Computed values

Within GGA-PBEsol, Al4P3Bi in I-42m, tetragonal is found to have a ΔE_f of -0.35 eV per atom.
Ba2Rh2Zn in R-3m, rhombohedral was studied in r2SCAN meta-GGA, where its ΔE_f equals -0.34 eV per atom.
Measurements on MgTiO3 (R-3) find a formation enthalpy of -1570 kJ/mol, or -3.26 eV/atom (298 K, Kubaschewski's thermochemical tables). magnesium titanate in R32, rhombohedral (R32 site ordering, fraction of unlike pairs = 12%) was studied in HSE06 hybrid DFT, where its ΔE_f equals -2.96 eV per atom.
MnFe3PtNi in Pm, monoclinic was studied in vdW-DF2 (remark: doubtful: it includes the strain energy of another functional's geometry), where its ΔE_f equals 0.16 eV per atom.